Calculated properties

We ran PW91 on rock-salt GaP [Fm-3m] and found that its calculated band gap is 0.00 eV. As measured, GaP (phase not stated) has a band gap of 2.25 eV (298 K, from conductivity slope or optical absorption edge, not stated which).
When ScBa2TaO6 [P4/mmm, No. 123] (P4/mmm atomic arrangement with 67% mixed pairs) is calculated with r²SCAN+rVV10, the calculated band gap is 3.39 eV. Experiment gives ScBa2TaO6 (Fm-3m) a band gap of 4.66 eV (powder, diffuse reflectance).